Simulation summary

| Compound | Symmetry | System | experiment | Theory | Remark | Result |
|---|---|---|---|---|---|---|
| C14 Laves phase TiFe2 | P63/mmc, hexagonal | uniaxial strain ε = +2.4% along [0001] | - | DFT (PBE) | doubtful | average lateral strain -0.584 % |
| rutile GeO2 | P42/mnm, tetragonal | - | shear modulus = 150.9 GPa (rutile, 293 K, Hill average of single-crystal elastic constants, ultrasonic pulse), Young's modulus = 378 GPa (tetragonal, isotropic average), C11 = 337.2 GPa (rutile structure, 298 K), C12 = 188.2 GPa (single crystal, ultrasonics), C13 = 187.4 GPa (single crystal, ultrasonics), C33 = 599.4 GPa (rutile structure, 298 K) | PET-OMAD-S (machine-learned potential) | - | modulus of rigidity (Hill average) 128.8 GPa; Young's modulus E in the Hill approximation 325.2 GPa; elastic tensor component C11 282.7 GPa; elastic tensor component C12 179.7 GPa; elastic tensor component C13 164.6 GPa; elastic tensor component C33 528.9 GPa |
| AgAlSSe | Cc, monoclinic | - | - | DFT (PBEsol) | - | atomic volume 22 Å3/atom |
| GeSc2SeTe3 | Imm2, orthorhombic | uniaxial strain ε = +1.5% along [001] | - | DFT (PBEsol) | - | longest Se–neighbour distance in the first coordination sphere 2.859 angstrom; average lateral strain -0.116 % |
| Li4C2PN3 | Amm2, orthorhombic | - | - | DFT (PBEsol) | - | atomic volume 14 Å3/atom |
| Cu2NiSn | Cmcm, orthorhombic | +1% (001) biaxial strain, out-of-plane dimension fixed | - | DFT-LDA | - | DOS within ~0.2 eV of E_F 0.435 states/eV per atom; E_strained − E_unstrained 2.515 meV/atom; mean in-plane stress (negative in compression) 3.260 GPa |
| Ni2PtPd | C2/m, monoclinic | -2% equibiaxial strain in (001) | - | EAM (force field) | - | E_strained − E_unstrained 7.117 meV/atom; mean in-plane stress (negative in compression) -4.560 GPa |
| SiGeP2O | P21 | +1.5% biaxial strain in the (010) plane | - | r2SCAN meta-GGA | - | a-axis lattice constant 6.061 angstrom; cell length b 5.930 angstrom; lattice constant c 6.137 angstrom; ρ 3.010 g/cm^3; mean nearest-neighbor separation 1.922 angstrom; min. Ge–1NN distance 1.831 angstrom |
| Cd2FeClBr5 | P3m1, trigonal | lattice parameters set to Mg2FeClBr5 values | - | DFT-LDA | - | total magnetic moment per atom 0.4 μB per atom |
| ThO2 | Fm-3m, cubic | under +3.6% shear between [001] and [110] | unstrained ThO2 (Fm-3m): band gap = 5.75 eV | LAK | - | computed lowest direct bandgap 5.018 eV |
| Ba6SnSiO10 | I-42m | - | - | rigid-ion Morse (force field) | - | incompressibility 57 GPa |
| MnFe2Ni9 | P4/mmm, tetragonal | +1.6% equibiaxial strain in (001) | - | MEAM (force field) | - | atomic volume 11 Å3/atom |
| LaSc2FeO6 | R32 | - | - | DFT (PBE) | - | electron effective mass 1.68 m_0 |
| MoP | I41md, tetragonal | lattice parameters set to TaP values | - | DFT (PBE) | - | mean nearest-neighbor separation 2.536 angstrom; mean bond length between the Mo site and its 6 nearest neighbours 2.539 angstrom |
| Zr3TiO8 | I-42m, tetragonal | +1.5% equibiaxial strain in (001) | - | r2SCAN meta-GGA | - | E_strained − E_unstrained 7.845 meV/atom; mean in-plane stress (negative in compression) 7.418 GPa |
| CdZnTi2O6 | R3, rhombohedral | +0.5% equibiaxial strain in (0001) | - | MACE-MPA-0 (machine-learned potential) | - | atomic volume 12 Å3/atom |
| c-BN | - | - | BN (hexagonal (layered), P63/mmc): smallest direct gap = 6.42 eV (film, 300 K, photocurrent excitation spectroscopy) | DFT (PBEsol) | - | computed lowest direct bandgap 8.800 eV |
| zircon-type ScPO4 | I41/amd, tetragonal | uniaxial strain ε = +1.5% along [110] | unstrained ScPO4 (I41/amd): volume = 10.43 Å³/atom (diffraction) | DFT (PBEsol) | - | atomic volume 11 Å3/atom |
| InGaPSb | P3m1, trigonal | +2.4% (0001) biaxial strain, out-of-plane dimension fixed | - | DFT-LDA | - | E_strained − E_unstrained 13.76 meV/atom; mean in-plane stress (negative in compression) 3.305 GPa |
| Au | - | -2.25% equibiaxial strain in (001) | unstrained Au (Fm-3m): volume = 16.88 Å³/atom (293 K, diffraction) | PET-OMat-S (machine-learned potential) | - | atomic volume 18 Å3/atom |
| BaSrTi2O6 | P4/mmm, tetragonal | -2.4% equibiaxial strain in (100) | - | rigid-ion Morse (force field) | - | E_strained − E_unstrained 10.94 meV/atom; mean in-plane stress (negative in compression) -6.092 GPa |
| InCuSe | Cmme, orthorhombic | - | InCuSe (F-43m): volume = 16.16 Å³/atom (diffraction) | DFT (PBE) | - | atomic volume 33 Å3/atom |
| Pb2ScSbO6 | Amm2, orthorhombic | - | - | RPBE | - | atomic volume 15 Å3/atom |
| CdPbO2 | P4mm, tetragonal | under 4.5 GPa pressure | - | rev-vdW-DF2 | - | (V − V_0)/V_0 -10.92 % |
| PtPdSi4 | R-3m, rhombohedral | - | - | DFT (PBE) | - | ρ 7.337 g/cm^3; mean nearest-neighbor separation 2.519 angstrom; a-axis lattice constant 4.358 angstrom; lattice constant c 17.08 angstrom; mean bond length between the Si site and its 8 nearest neighbours 2.652 angstrom |
| Ge3Si | P-4m2 | +1% uniaxial strain along [001] | - | Tersoff (force field) | - | E_strained − E_unstrained 0.770 meV/atom; longitudinal stress in uniaxial tension (+) or compression (−) 1.126 GPa |
| MnCoFe3Ni3 | P-4m2, tetragonal | lattice parameters set to MnCoPt3Ni3 values | - | DFT-LDA | doubtful | computed band gap 0.0 eV |
| Pt2Pd3Ge2V3 | P3m1 | - | - | r2SCAN meta-GGA | - | atomic volume 17 Å3/atom |
| Sr2CaO3 | P-3m1, trigonal | - | - | DFT (PBE) | - | static dielectric constant ε_0 19 |
| defect chalcopyrite CdAl2Se4 | - | +2.4% (001) biaxial strain, out-of-plane dimension fixed | - | DFT (PBEsol) | - | E_strained − E_unstrained 6.237 meV/atom; mean in-plane stress (negative in compression) 1.667 GPa |
| NbSe2 | - | ultrathin sheet | - | DFT (PBEsol) | - | DOS within ~0.2 eV of E_F 0.871 states/eV per atom |
| SnGeSeTe | Pmm2, orthorhombic | +1.5% equibiaxial strain in (001) | - | DFT (PBEsol) | - | E_strained − E_unstrained 3.669 meV/atom; mean in-plane stress (negative in compression) 1.476 GPa |